Computed values

Sc$_3$Ru$_3$Ge$_2$Si (P$\bar{6}$2m) by WC => theoretical band-gap energy 0.0 eV
SrPdF$_6$ (Fm$\bar{3}$m), biaxially strained by +1% in the (001) plane by HSE06 (remark: without LO-TO splitting) => highest phonon wavenumber at q = 0 (without LO–TO splitting) 625 cm^-1
hcp Mg (P63/mmc) by r2SCAN => V/N 23 Å3/atom [experiment: volume = 23.24 Å³/atom (diffraction)]
K$_2$SiN$_2$ (I4/mmm) by PBEsol+D3(BJ) => V/N 20 Å3/atom
B2NP (P-4m2), -2% uniaxial strain along [001] by GFN1-xTB (tight binding) => energy difference ΔE with respect to the unstrained lattice 4.326 meV atom⁻¹, σ (uniaxial, tension positive) -7.747 GPa
BeSe (P4$_2$/mnm), +2% axial strain in the [001] direction by PBEsol (remark: without LO-TO splitting) => highest phonon wavenumber at q = 0 (without LO–TO splitting) 557 cm^-1 [experiment: BeSe (F-43m): highest zone-centre phonon = 501 cm⁻¹ (film, Raman scattering)]
pyrochlore Lu$_2$V$_2$O$_7$ by HSE06 (remark: doubtful) => theoretical band-gap energy 2.1 eV
FrPtF$_6$ (R$\bar{3}$m), biaxially strained by +1% in the (0001) plane by HSE06 (remark: doubtful: the cell isn't fully relaxed) => lowest zone-center optical phonon frequency (negative if imaginary) 36.59 cm^-1